AgInTe$_2$ [No. 122] was studied in HSEsol, where its E$_f$ equals -0.38 eV per atom. Experimentally, it has a formation enthalpy of -0.3187 eV/atom.

α-SnSe was studied in PBE0, where its C$_{33}$ equals 30.3 GPa, its C$_{44}$ equals 31.1 GPa and its C$_{66}$ equals 17.6 GPa.

tetragonal Mo5Si3 [I4/mcm] was studied in BLYP, where its total magnetic moment per atom equals 0.00 μB per atom.

Within B3LYP, YCd$_4$O(BO$_3$)$_3$ [No. 8] (on the r2SCAN structure) is found to have a calculated minimum direct band gap of 4.24 eV.

LiBa$_4$Ta$_3$O$_{12}$ [No. 186] was studied in r2SCAN+rVV10, where its E$_f$ equals -3.32 eV per atom.

α-Fe$_2$O$_3$ was studied in AM05, where its unit-cell edge length a equals 4.921 Å and its unit-cell parameter c equals 13.668 Å. When it is measured, a = 5.035, c = 13.749 Å (α, 298 K).

Within BEEF-vdW, gamma-Ag2WO4 [Fd-3m] is found to have a unit-cell edge length a of 9.585 Å. In the lab, Ag2WO4 (Fd-3m) shows a = 9.35 Å (powder).

chalcopyrite CuGaSe$_2$ [No. 122] was studied in r2SCAN+D3, where its C$_{33}$ equals 99.9 GPa, its C$_{44}$ equals 44.7 GPa and its C$_{66}$ equals 45.1 GPa.

Within r2SCAN+D3, jamesonite (Pb$_4$FeSb$_6$S$_{14}$) (remark: D3 may have made this false) is found to have a calculated band gap of 0.59 eV.

barite-type KClO$_4$ was studied in PBE+D3, where its unit-cell edge length a equals 8.866 Å, its b equals 5.698 Å and its unit-cell parameter c equals 7.296 Å. As measured, KClO4 (Pnma) has a = 8.82 Å (oP24, on the paper's own axes).

rock-salt CaO [Fm-3m] was studied in r2SCAN0, where its effective isotropic shear modulus μ equals 85.6 GPa, its effective isotropic Young modulus Y equals 208 GPa, its aggregate Poisson's ratio equals 0.216, its C$_{11}$ equals 242 GPa, its C$_{12}$ equals 62.4 GPa and its C$_{13}$ equals 62.4 GPa. Experimentally, it has a shear modulus of 81.12 GPa (rock salt, single crystal, 298 K, Hill average from single-crystal constants, ultrasonic pulse), a Young's modulus of 181 GPa (polycrystal, 273 K), a Poisson's ratio of 0.218 (rock salt, 298 K, Hill average of single-crystal constants, pulse ultrasonics), a C11 of 224 GPa (lime, single crystal, 298 K) and a C12 of 60 GPa.

Within optB86b-vdW, full-Heusler Ru$_2$VSi is found to have a calculated band gap of 0.00 eV.